## ZrWMo₂Se₂Te₆ in Pm
DFT (LDA) results
average volume per atom: 24 Å3/atom

## α-Bi2O3 in P21/c
DFT (r2SCAN) results
theoretical E_g: 2.7 eV
measured: band gap = 2.8 eV (α, monoclinic)

## orthorhombic BaI2 in Pnma
HSE06@PBE results
theoretical E_g: 4.2 eV

## Ga₂NP in P3m1, (0001) plane strained biaxially by +1.5%
DFT (PBEsol) results
average volume per atom: 16 Å3/atom

## Mg₂Cd₂SeTe₃ in Fmm2, (001) plane strained biaxially by +1.6%
DFT (PBEsol) results
average volume per atom: 32 Å3/atom

## TaNb₂Ru₃ in P4/mmm, (100) plane strained biaxially by -1.2%
PW91 results
electronic DOS in a window of about ±0.2 eV centered on the Fermi energy: 1.032 states/eV per atom

## CuFe in R3̄m
EAM (force field) results
Hill-averaged shear modulus G_H: 34.55 GPa
Hill-averaged Young's modulus: 95.44 GPa
elastic constant C11: 216.2 GPa
elastic constant C12: 101.4 GPa
elastic constant C13: 81.32 GPa
elastic constant C33: 242.7 GPa

## Au₄PF in P4̄3m
PET-MAD-S 1.6 (machine-learned potential) results
E_f: -0.1 eV/atom

## 3R-copper indium oxide, -2% uniaxial deformation along [0001]
PET-OMat-S+D3(BJ) (machine-learned potential) results
average volume per atom: 14 Å3/atom
measured: unstrained CuInO2 (R-3m): volume = 13.60 Å³/atom (diffraction)

## sodium metagermanate in Cmc2₁, under an applied pressure of 15 GPa
DFT (LDA) results
effective mass of electrons: 0.43 m_e

## SnGe3Se4 in Pm, +1.5% biaxial strain in the (001) plane
PBE0 results
theoretical smallest direct gap: 2.003 eV

## MgCdGa₂Al₂O₈ in Imm2, [100] axis strained by +2%, remaining dimensions unchanged
HSE06@PBE results
theoretical smallest direct gap: 4.338 eV

## rock-salt CsCl in Fm-3m
PET-MAD-S 1.6 (machine-learned potential) results
remark: without LO-TO splitting
highest optical phonon frequency at Γ: 102 cm⁻¹
measured: CsCl (Pm-3m): highest zone-centre phonon = 101 cm⁻¹ (film, far-infrared transmission)

## RbAgS in P4/nmm
DFT (PBEsol) results
theoretical smallest direct gap: 0.621 eV

## KMo₂O₄ in Fd3̄m
DFT (PBEsol) results
remark: not the ground state
average volume per atom: 14 Å3/atom

## PdSeS in P21/c
rev-vdW-DF2 results
E_f: -0.3 eV/atom

## CdHgSTe in R3m, [11̄00], [0001] shear strain component = +0.75%
PBEsol+D3 results
E_strain: 0.041 meV atom⁻¹
tangential stress: 0.068 GPa

## manganous chloride in P4₂/nmc, cell parameters taken from ZnCl₂
PBE+D3(BJ) results
total magnetic moment per atom: 1.7 μB/atom

## Al₃P₂As in C222
PET-MAD-S 1.6 (machine-learned potential) results
B_0: 75 GPa

## SnReSe4 in P3m1
rev-vdW-DF2 results
theoretical E_g: 0.0 eV

## K2TiCl6 in P21/c
DFT (PBEsol) results
E_f: -1.8 eV/atom
measured: K2TiCl6 (Fm-3m): formation enthalpy = -1747 kJ/mol

## Ga₄TeSeS₂ in P3m1
DFT (LDA) results
average volume per atom: 24 Å3/atom

## MgCdSSe in P3m1, +3.6% uniaxial strain along [11-20], other dimensions held
DFT (PBEsol) results
static dielectric constant ε_0: 9

## Hg₃Zn₃STe₅ in P3m1
DFT (PBEsol) results
average volume per atom: 30 Å3/atom

## Zr2S2SeTe, sheet, +1.5% biaxial strain in its plane
DFT (PBE) results
theoretical smallest direct gap: 0.272 eV

## zinc monoxide
MACE-MPA-0+D3(BJ) (machine-learned potential) results
elastic constant C44: 33.89 GPa
Poisson's ratio (Voigt–Reuss–Hill average): 0.373
polycrystalline longitudinal sound velocity: 5.890 km s⁻¹
transverse elastic wave velocity in the polycrystal: 2.648 km s⁻¹
Debye temperature (elastic): 386.7 K
measured: C44 = 42.5 GPa (at room temperature, on a single crystal), Poisson's ratio = 0.34, longitudinal speed of sound = 6400 m/s (hexagonal, point group 6mm, single crystal, extensional mode), transverse speed of sound = 3 km/s, Debye temperature = 416 K (wurtzite, calorimetric, low-temperature limit)

## Ga₆PN₅ in P31m, (0001) plane strained biaxially by +1%
HSE06@PBE results
theoretical smallest direct gap: 2.377 eV

## Fe₃TeO₆ in R3, +0.75% uniaxial deformation along [0001]
DFT (PBE) results
average strain perpendicular to the loading direction: -0.285 %

## TaWS₂Se₂ in P3m1, (0001) plane strained biaxially by -4.5%
PBE+D3(BJ) results
lattice strain perpendicular to the (0001) planes: 1.406 %

## carborundum in P3m1
DFT (PBEsol) results
mass per unit volume: 3.204 g/cc
mean nearest-neighbor separation: 1.888 angstrom
a-axis lattice constant: 3.084 angstrom
cell length c: 12.62 angstrom
minimum distance from Si to any other atom: 1.888 angstrom
measured: SiC (alpha, wurtzite, P63mc): density = 3.21 g/cm³ (300 K)

## FeNi2O3 in P-3m1, +1.6% biaxial strain in the (10-10) plane
SevenNet-l3i5 (machine-learned potential) results
remark: not the ground state
E_strain: 4.562 meV atom⁻¹
average of the two in-plane principal stresses (tension taken as positive): 4.562 GPa

## LaCuSTe in P21/c
DFT (PBEsol) results
orientationally averaged effective hole mass (harmonic average): 0.265 m_e